{"compound": "As₄GeK₃RbSn", "space_group": "P1", "method": "HSE06", "calculated band gap [eV]": 1.58}
{"compound": "Heusler HfRu₂Sn", "method": "HSE06", "remark": "doubtful", "calculated band gap [eV]": 0.40}
{"compound": "N₂TeZr₂", "space_group": "P6₃/mmc", "system": "(0001) biaxial strain, ε = -2%", "method": "r2SCAN", "lattice constant a [Å]": 3.631, "lattice constant c [Å]": 14.29, "density [g/cm³]": 6.879, "mean distance to the nearest neighbour [Å]": 2.327, "shortest distance from N to its first shell of neighbours [Å]": 2.137, "longest distance from N to its first shell of neighbours [Å]": 2.194}
{"compound": "Ag2GeS3", "space_group": "Cc", "system": "-1% biaxial strain in the (010) plane", "method": "r2SCAN", "volume [Å³ per atom]": 22.0, "measured": "unstrained Ag2GeS3 (Cmc21): volume 22.06 Å³/atom (diffraction)"}
{"compound": "RhIn₂ intermetallic", "space_group": "Cmc2₁", "system": "+1.5% uniaxial deformation along [001]", "method": "PBEsol", "remark": "without LO-TO splitting", "highest zone-center phonon [cm⁻¹]": 228}
{"compound": "CuSn₄ intermetallic", "space_group": "Ccce", "system": "+2% uniaxial deformation along [010]", "method": "HSE06", "lowest optical phonon at the zone centre (negative if imaginary) [cm⁻¹]": 35.27}
{"compound": "InAl3Ga3P4Sb3", "space_group": "Cm", "method": "PET-OMat-S+D3(BJ) (machine-learned potential)", "formation energy [eV per atom]": -0.23}
{"compound": "HfPtPdCu intermetallic", "space_group": "I-4m2", "system": "(001) biaxial strain, ε = +2.4%", "method": "r2SCAN", "lattice constant a [Å]": 4.082, "lattice constant c [Å]": 7.518, "density [g/cm³]": 14.41, "mean distance to the nearest neighbour [Å]": 2.774, "shortest distance from Pt to its first shell of neighbours [Å]": 2.774, "longest distance from Pt to its first shell of neighbours [Å]": 2.886}
{"compound": "VTaO4", "space_group": "I41md", "method": "PBEsol", "volume [Å³ per atom]": 10.8}
{"compound": "PdS2Cl6", "space_group": "P-1", "system": "at 1 GPa", "method": "LDA", "calculated band gap [eV]": 1.49}
{"compound": "ordered Zr₀.₅Ti₁.₅N", "space_group": "Amm2", "method": "HSE06", "calculated band gap [eV]": 0.00}
{"compound": "HfHgSe₂ (hafnium mercury selenide)", "space_group": "P3m1", "method": "rSCAN", "calculated band gap [eV]": 0.52}
{"compound": "Ba3LaC4", "space_group": "I4/mmm", "method": "r2SCAN", "volume [Å³ per atom]": 23.4}
{"compound": "IrAgZn4Si2", "space_group": "P-6m2", "system": "on the lattice of IrRhZn4Si2", "method": "PBEsol", "density of states within about 0.2 eV of the Fermi level [states/eV per atom]": 0.253}
{"compound": "WCo4Al3", "space_group": "I4/mmm", "method": "SevenNet-l3i5 (machine-learned potential)", "shear modulus (Hill average) [GPa]": 37.22, "Young's modulus (Hill average) [GPa]": 105.2, "elastic constant C11 [GPa]": 295.4, "elastic constant C12 [GPa]": 123.2, "elastic constant C13 [GPa]": 196.0, "elastic constant C33 [GPa]": 201.2}
{"compound": "Pb₃CdSn₂Se₆ (lead cadmium tin selenide)", "space_group": "Amm2", "method": "MACE-MPA-0 (machine-learned potential)", "volume [Å³ per atom]": 28.5}